HfMoN2 (P-3m1) | DFT (PBE) | lattice constant a 2.962 Å | lattice constant c 5.795 Å | density 11.41 g/cm³ | mean distance to the nearest neighbour 2.231 Å | shortest distance from Hf to its first shell of neighbours 2.262 Å | longest distance from Hf to its first shell of neighbours 2.262 Å
Ga6AlP2As5 (Cm) | DFT (PBE) | lattice constant a 17.47 Å | lattice constant b 4.017 Å | lattice constant c 9.824 Å | density 4.579 g/cm³ | mean distance to the nearest neighbour 2.435 Å | β of the conventional cell 111.9 °
Ta2WS6 (Cm), (001) in-plane biaxial strain of +1.5% | PBE+D3(BJ) | lattice constant a 5.726 Å | lattice constant b 9.918 Å | lattice constant c 6.200 Å | density 7.319 g/cm³ | mean distance to the nearest neighbour 2.438 Å | shortest distance from W to its first shell of neighbours 2.427 Å
SiO2 (C2), +1% biaxial strain in the (001) plane | DFT (PBE) | lattice constant a 7.740 Å | lattice constant b 12.19 Å | lattice constant c 4.943 Å | density 1.877 g/cm³ | mean distance to the nearest neighbour 1.630 Å | shortest distance from O to its first shell of neighbours 1.620 Å [expt.: unstrained SiO2 (phase not stated): density = 2.65 g/cm³ (crystalline)]
wurtzite GaP (P6_3mc), (0001) in-plane biaxial strain of +2% | DFT (PBE) | lattice constant a 3.958 Å | lattice constant c 6.352 Å | density 3.881 g/cm³ | mean distance to the nearest neighbour 2.397 Å | shortest distance from Ga to its first shell of neighbours 2.397 Å | longest distance from Ga to its first shell of neighbours 2.414 Å [expt.: GaP (P63mc): a = 3.842, c = 6.335 Å (nanostructure, synchrotron X-ray diffraction); unstrained GaP (zinc blende, F-43m): density = 4.138 g/cm³]
W2Mo2S3Se5 (P3m1), (0001) in-plane biaxial strain of +0.8% | PBE+D3(BJ) | lattice constant a 3.257 Å | lattice constant c 24.91 Å | density 7.623 g/cm³ | mean distance to the nearest neighbour 2.475 Å | shortest distance from W to its first shell of neighbours 2.421 Å | longest distance from W to its first shell of neighbours 2.540 Å
AuInO3 (C2/c), (010) in-plane biaxial strain of -2% | DFT (PBE) | lattice constant a 4.022 Å | lattice constant b 11.02 Å | lattice constant c 6.546 Å | density 8.638 g/cm³ | shortest distance from In to its first shell of neighbours 2.161 Å | longest distance from In to its first shell of neighbours 2.360 Å
zeta′-Ag2Ga, (0001) in-plane biaxial strain of -0.5% | DFT (PBE) | lattice constant a 7.766 Å | lattice constant c 2.959 Å | density 9.200 g/cm³ | mean distance to the nearest neighbour 2.751 Å | shortest distance from Ga to its first shell of neighbours 2.707 Å | longest distance from Ga to its first shell of neighbours 2.959 Å
Bi4Sb2Te5Se (P3m1), (0001) in-plane biaxial strain of +3% | PBE+D3(BJ) | lattice constant a 4.478 Å | lattice constant c 22.69 Å | density 7.570 g/cm³ | mean distance to the nearest neighbour 3.081 Å | shortest distance from Bi to its first shell of neighbours 3.023 Å | longest distance from Bi to its first shell of neighbours 3.272 Å
ZrSiC2 (R3m), pressure: 5 GPa | DFT (PBEsol) | lattice constant a 3.256 Å | lattice constant c 66.77 Å | density 4.658 g/cm³ | mean distance to the nearest neighbour 1.962 Å | shortest distance from Zr to its first shell of neighbours 2.081 Å | longest distance from Zr to its first shell of neighbours 2.224 Å
Sb2TeSe (P3m1) | rVV10 | lattice constant a 4.292 Å | lattice constant c 23.64 Å | density 5.946 g/cm³ | mean distance to the nearest neighbour 3.003 Å
Pb5Hf4ZrO15 (Cmm2) | DFT (PBE) | lattice constant a 5.884 Å | lattice constant b 29.42 Å | lattice constant c 4.247 Å | density 9.404 g/cm³ | mean distance to the nearest neighbour 2.154 Å | shortest distance from Zr to its first shell of neighbours 1.983 Å
BiSbSeTe2 (R3m) | PBE+D3(BJ) | lattice constant a 4.244 Å | lattice constant c 29.51 Å | density 7.197 g/cm³ | mean distance to the nearest neighbour 3.017 Å | shortest distance from Sb to its first shell of neighbours 2.994 Å | longest distance from Sb to its first shell of neighbours 3.010 Å
W2CoPt (Pmm2) | DFT (r2SCAN) | lattice constant a 2.700 Å | lattice constant b 4.371 Å | lattice constant c 4.817 Å | density 18.16 g/cm³ | mean distance to the nearest neighbour 2.684 Å | shortest distance from Co to its first shell of neighbours 2.670 Å
anatase-type ZrO2 (I41/amd), +1.5% uniaxial strain along [001] | DFT (PBEsol) | lattice constant a 3.981 Å | lattice constant c 10.82 Å | density 4.772 g/cm³ | mean distance to the nearest neighbour 2.064 Å | shortest distance from Zr to its first shell of neighbours 2.064 Å | longest distance from Zr to its first shell of neighbours 2.161 Å [expt.: unstrained ZrO2 (baddeleyite, P21/c): density = 5.89 g/cm³ (specific gravity)]
Na2NiV2F14 (C2/m) | PBE+U | lattice constant a 8.788 Å | lattice constant b 6.550 Å | lattice constant c 9.098 Å | β of the conventional cell 93.70 °